First-principles data

MnNi6AlH (#99) by DFT (r2SCAN) -> formation energy from the elements -0.29 eV atom⁻¹
ZrNbP (#186) by DFT (r2SCAN) -> volume per atom 19.1 Å^3/atom; vs experimental value: ZrNbP (Pnma): volume 17.08 Å³/atom (diffraction)
PbNb(BF4)F6 (#1) by r2SCAN+rVV10 -> magnetic moment 0.00 Bohr magnetons per atom
TlAuS2 (#13) by hybrid DFT (HSE06) -> computed minimum direct energy gap 1.47 eV
CsAuS3 (#15) by hybrid DFT (HSE06) -> computed bandgap energy 1.62 eV
chromium(III) vanadate (#5) by DFT (r2SCAN) -> volume per atom 10.8 Å^3/atom; vs experimental value: CrVO4 (Cmcm): volume 11.38 Å³/atom (diffraction)
La2NiZn5 (P21/m) by DFT (PBE) -> volume per atom 19.6 Å^3/atom
Si4As2S11 (#5) by DD-r2SCANH with spin-orbit coupling -> DD-r2SCANH minimum direct gap minus fundamental gap 0.00 eV
hexagonal gadolinium trihydroxide by DFT (PBE) -> formation energy from the elements -1.91 eV atom⁻¹
GdCoSi3 (#107) by DFT (PBE) -> magnetic moment 0.00 Bohr magnetons per atom
KBiIn2O6 (C2/m) by DFT (r2SCAN) -> B_0 49 GPa
(PH4)(HS) (P4/nmm) by hybrid DFT (HSE06) -> computed minimum direct energy gap 3.98 eV
MgTi2B2O2 (#166) by DFT (PBE) -> computed bandgap energy 0.00 eV
HfCo2Si2 (#139) by DFT (r2SCAN) -> crystal density 8.96 g/cm3, atomization energy per atom 5.72 eV atom⁻¹, DOS at the Fermi level 0.40 per eV per atom
KMnO2 (Pmn21) by PBE0 -> computed bandgap energy 4.64 eV
CeIr3B2 (#191) by DFT (r2SCAN) -> G 126 GPa, Young's modulus 325 GPa